Computed values

Within HISS, the zinc tungsten oxide ZnWO4 [P2/c] is found to have an atomic volume of 10.9 A^3/atom. As measured, it has a volume of 11.03 Å³/atom (diffraction).

Within N12, Sn2SeTe [R-3m] is found to have an atomic volume of 29.0 A^3/atom.

Within PBEsol, SrAgAl6 [P4/mmm] is found to have an atomic volume of 20.4 A^3/atom.

MgLaPd2Si [I-4m2] was studied in LDA, where its atomic volume equals 18.8 A^3/atom.